Simulation summary

PBEsol gives SeTeTi (No. 216) (remark: without LO-TO splitting) a top zone-centre optical mode of 276 cm-1.
r2SCAN-L predicts that LuInC3N6 (R3c) has a direction-averaged hole mass m_h (harmonic mean) of 1.395 m0.
r2SCAN predicts that AgPd₂W (No. 123) has a mean atomic volume of 15.5 Å³/atom.
PBEsol predicts that AlFrO₂ (No. 227) has an isotropic shear modulus μ (Hill approximation) of 48.67 GPa, a VRH-averaged elastic modulus E of 125.3 GPa, a Poisson's ratio ν_H in the Hill approximation of 0.288, a v_L (polycrystal) of 4.881 km/s and an isotropic aggregate V_S of 2.665 km/s.
GLLB-SC gives Ca₂PbSe₄Sr (No. 10) a theoretical energy band gap of 3.70 eV.
N12 gives B3AlN3As (Cm) a mean atomic volume of 8.5 Å³/atom.
PBEsol gives Cu₃GaY₂ (No. 8) a frequency of the lowest Γ-point optical mode (negative values denote imaginary frequencies) of 87.37 cm-1, a λ_e-ph of 0.511 and an average distance an electron travels between collisions at 300 K of 3.941 nm.
LDA gives KNaNb₂O₆ (No. 6) (biaxially strained by -2.25% in the (001) plane) a direction-averaged optical dielectric constant of 5.285 and an orientationally averaged refractive index in the long-wavelength limit of 2.299. When Na0.5K0.5NbO3 (alloy, Amm2) is measured, the refractive index is 2.23 (film, at 670 nm, along c, 298 K, approximate value, waveguide refractometry). When unstrained KNaNb2O6 (alloy, Amm2) is measured, the electronic permittivity is 4.8 (99% dense, 295 K, oscillator fit to infrared reflectivity and THz spectra).
PBEsol+DMFT gives FeAu (P4/nmm) a theoretical energy band gap of 0.00 eV.
HSE06 predicts that Be₂S₃TeZn₂ (No. 8) has a theoretical smallest valence-to-conduction band gap at the same k-point of 2.985 eV.
HSE12 gives AuIn₂Pd (No. 164) (biaxially strained by +1.5% in the (0001) plane) a density of states within about 0.2 eV of the Fermi energy of 0.341 states/eV per atom, an average Fermi velocity of 11.07 10⁵ m/s, an E(ε) − E(0) of 3.974 meV atom⁻¹ and an average in-plane stress (tensile positive) of 2.169 GPa.
PBEsol gives BaGeNiSn₂ (No. 107) a frequency of the lowest Γ-point optical mode (negative values denote imaginary frequencies) of 91.76 cm-1, a phonon-limited in-plane resistivity ρ_ab at 300 K of 20.80 μΩ-cm, a ρ_c (phonon-limited, 300 K) of 27.33 μΩ-cm, a λ_e-ph of 0.321 and an average distance an electron travels between collisions at 300 K of 9.523 nm.
r2SCAN gives O₃SnSr (No. 63) a mean atomic volume of 13.2 Å³/atom. Experiment gives O3SnSr (Pnma) a volume of 13.13 Å³/atom (diffraction).
LDA predicts that C₃O₈Si (No. 5) has a m_e* of 1.42 m0.
HSE06 gives CsH₄KRb₂ (No. 123) an isotropic aggregate V_S of 1.822 km/s and a θ_D^el of 197.4 K.
HSE06 predicts that InLaSrZn (No. 216) has a density of states within about 0.2 eV of the Fermi energy of 0.440 states/eV per atom and an average Fermi velocity of 4.670 10⁵ m/s.
r2SCAN gives F₆GaNb (No. 149) (biaxially strained by -0.8% in the (0001) plane) (remark: doubtful: it relaxed to a cell whose proportions differ from the given one's by over 8%; without LO-TO splitting) a top zone-centre optical mode of 660 cm-1.
r2SCAN gives GaSiTi (No. 63) (biaxially strained by -2.4% in the (001) plane) a mean atomic volume of 14.4 Å³/atom.
r2SCAN gives Cu₂In₂SSe₄Zn (No. 8) a frequency of the lowest Γ-point optical mode (negative values denote imaginary frequencies) of 42.15 cm-1.
r2SCAN predicts that ScRhAu2 (P4/mmm) (-3% uniaxial strain along [110]) has an average lateral strain of 1.114 %.
PBEsol predicts that KZnSb (P4/nmm) has a formation energy of -0.34 eV atom⁻¹.
PBEsol gives L-FMg₂N (biaxially strained by +2% in the (110) plane) an a of 4.209 angstrom, a length of lattice vector c of 10.22 angstrom, a density of 2.996 g/cc, a mean nearest-neighbor separation of 2.141 angstrom, a shortest Mg nearest-neighbour distance of 2.141 angstrom and a maximum first-shell Mg–neighbour separation r_max of 2.163 angstrom. In the lab, unstrained FMg2N (tetragonal, I41/amd) shows a = 4.186, c = 10.042 Å (powder X-ray diffraction) and a density of 3.07 g/cm³ (X-ray density, powder X-ray diffraction).
PBEsol predicts that Al₂BGa₄Sb₇ (No. 160) has a θ_D^el of 272.0 K.
r2SCAN+rVV10 predicts that MoNbSeTe₃ (No. 156) (biaxially strained by +3% in the (0001) plane) (remark: doubtful: two programs disagree under rVV10) has a density of states within about 0.2 eV of the Fermi energy of 0.290 states/eV per atom.